When Bi2CN2O2 (P-3m1) is calculated with r²SCAN0, the calculated smallest direct gap is 4.271 eV.
We ran DD-PBE0 on silica (P6322) (uniaxial strain ε = -3% along [1-100]) (remark: doubtful: the cells may differ in a second way, such as a distortion that only some of them made, so their differences needn't come from the stated change) and found that its calculated smallest direct gap is 10.34 eV. Experimentally, unstrained SiO2 (P42/mnm) has an optical gap of 8.75 eV (single crystal, 290 K, optical absorption threshold).
When RhFeReGe (F-43m) is calculated with HISS, the density of states within about 0.2 eV of the Fermi level is 0.388 states/eV per atom, the spin polarisation near the Fermi level is 37.79 % and the largest spin moment on one atom is 2.456 μB.
We ran rVV10 on C10H10Cl4N2Pt (C2/m) and found that its lowest optical phonon at the zone centre (negative if imaginary) is 40.96 cm⁻¹.
We ran PBEsol on Ni4CoW3 (P4/mmm) (lattice parameters set to Fe3CoNi4 values) and found that its net magnetic moment is 0.25 μB per atom.
When sodium titanium disulfide (P-3m1) (under 10 GPa) is calculated with LDA, the density of states within about 0.2 eV of the Fermi level is 0.508 states/eV per atom and the mean Fermi velocity is 3.674 10⁵ m/s.
When InZn2PN4 (I-4) is calculated with optB88-vdW, the volume is 12.0 Å³ per atom.
We ran PET-OMat-S+D3(BJ) (machine-learned potential) on C10H12As2 (P-1) and found that its shear modulus (Hill average) is 5.99 GPa, its Young's modulus (Hill average) is 15.01 GPa and its Poisson's ratio (Hill average) is 0.253.
We ran PBEsol on GaNbO4 (C2/m) (+1.5% uniaxial strain along [100], other dimensions held) (remark: doubtful) and found that its hole mass (harmonic mean over directions) is 2.503 m_e.
When Cs2KMoF6 (Fm-3m) is calculated with PBEsol, the net magnetic moment is 0.30 μB per atom.
When Pb4CdS3Se2 (R3m) (+1.5% biaxial strain in the (11-20) plane) is calculated with PBEsol, the volume is 25.8 Å³ per atom.
When copper aluminum disulfide (R-3m) is calculated with WC, the mean electron effective mass is 0.38 electron masses. Experiment gives CuAlS2 (I-42d) an electron mass of 0.12 m_e (single crystal, exciton reflectivity analysis).